DFT results

When NiCoGeSi [Pm] is calculated with MACE-MPA-0 (machine-learned potential), the volume is 12.6 Å3/atom.
We ran DFT-r2SCAN on Sr6AgIn [I4/mmm] (-1.5% uniaxial strain along [110]) and found that its volume is 43.4 Å3/atom.
When C$_{16}$H$_{10}$ZnN$_4$O$_2$ [P$\bar{1}$] is calculated with r2SCAN+D3(BJ), the volume is 9.7 Å3/atom.
When PbTe [P63/mmc] (started as NiAs type) is calculated with DFT-PBEsol, the volume is 34.0 Å3/atom. In experiments on PbTe (Fm-3m), the volume is 33.73 Å³/atom (diffraction).
When Al$_2$Te$_3$ [I4$_1$md] is calculated with PET-OMat-S (machine-learned potential), the volume is 36.9 Å3/atom.
We ran MACE-MPA-0 (machine-learned potential) on NiZnC6N6 [Fm-3m] and found that its volume is 19.6 Å3/atom.
We ran SevenNet-0 (machine-learned potential) on rhombohedral perovskite NiLaO$_3$ (uniaxial strain ε = +2.4% along [1$\bar{1}$00]) and found that its volume is 11.8 Å3/atom. Experiment gives unstrained NiLaO3 (R-3c) a volume of 11.30 Å³/atom (diffraction).
We ran DFT-HSE06 on La$_4$GeSi$_3$ [Pmm2] (under biaxial strain of +1.5% in the (001) plane) and found that its volume is 26.6 Å3/atom.
When SrY4Ag5 [P4/mmm] is calculated with DFT-PBEsol, the volume is 23.9 Å3/atom.
When InNi$_2$Y$_2$ [Immm] is calculated with DFT-r2SCAN, the volume is 20.0 Å3/atom.
We ran DFT-HSE06 on Si$_2$CN$_4$ [Aea2] and found that its volume is 13.2 Å3/atom.
When MoTi$_2$Zr$_2$C$_4$ [Cm] (under biaxial strain of -1.5% in the (001) plane) is calculated with DFT-PBEsol, the volume is 12.0 Å3/atom.